BaAuP (space group P-6m2) by DFT-r2SCAN -> volume 25.7 Å³/atom
84R-SiC (space group R3m) by GFN1-xTB (tight binding) -> volume 11.3 Å³/atom; vs lab value: volume = 10.34 Å³/atom (diffraction)
MgLaIrGe2 (space group I-4m2), +3.6% uniaxial deformation along [001] by TPSS -> volume 20.0 Å³/atom
Zr4Au (space group C2/m) by DFT-r2SCAN -> volume 21.8 Å³/atom
Ru4Co2PtNi (space group Amm2) by DFT-r2SCAN -> volume 12.8 Å³/atom
Ti2CoZn (space group P4/mmm) by r²SCAN+rVV10 -> volume 13.9 Å³/atom
orthorhombic MgSiN2 (space group Pna21), at 2 GPa by DFT-r2SCAN -> volume 10.5 Å³/atom
tetragonal SrHfO3 (space group I4/mcm) by DFT (LDA) -> volume 13.1 Å³/atom
CoTeBr (space group P3m1) by DFT (LDA) -> volume 21.7 Å³/atom
ZrNbAg6 (space group Amm2) by PET-MAD-S 1.6 (machine-learned potential) -> volume 18.2 Å³/atom
NaCuMnSe2 (space group Cm) by DFT-PBEsol -> volume 19.9 Å³/atom
WSnSSe2Te (space group P3m1) by rev-vdW-DF2 -> volume 23.4 Å³/atom
Sc2PtPdGa2 (space group P-6m2) by DFT-PBEsol -> volume 16.7 Å³/atom
Au2SnBi (space group Amm2) by PET-MAD-S 1.6 (machine-learned potential) -> volume 24.2 Å³/atom
AuCuBr6 (space group R-3) by DFT-PBEsol -> volume 25.9 Å³/atom
GeSi3 (space group P3m1) by DFT-r2SCAN -> volume 20.7 Å³/atom